We ran PET-OMat-S (machine-learned potential) on tetragonal Nb2PtPd (space group I4/mmm) and found that its elastic stiffness c44 is 125.5 GPa and its ν_H is 0.290.
When AuCu (space group Pm-3m) is calculated with OFR2, the atomic volume is 14.3 Å^3/atom. Experimentally, AuCu (P4/mmm) has a volume of 14.39 Å³/atom (diffraction).
We ran DFT (r2SCAN) on α-GeTe (space group R3m) and found that its calculated E_g^dir is 0.865 eV.
When orthorhombic Hf4Nb4ZnIn (space group Cmmm) is calculated with MACE-MPA-0 (machine-learned potential), the bulk modulus B is 120 GPa.
When ScSBr (space group C2/m) is calculated with HSE06+D3, the average of the 4 shortest interatomic distances from the Sc site is 2.507 angstrom.
We ran PBEsol0+SOC on monoclinic Rb2LiAgThO4 (space group Cm) and found that its calculated E_g^dir is 4.833 eV.
When tetragonal RuCoGa2 (space group P4/mmm) is calculated with hybrid DFT (HSE06), the formation energy from the elements is -0.30 eV atom⁻¹.
We ran DFT-LDA on AlInSbBi (space group Pmm2) (remark: doubtful: it includes the strain energy of another functional's geometry) and found that its formation energy referenced to the P-4m2 phases of In2SbBi and Al2SbBi is 7.558 meV/atom.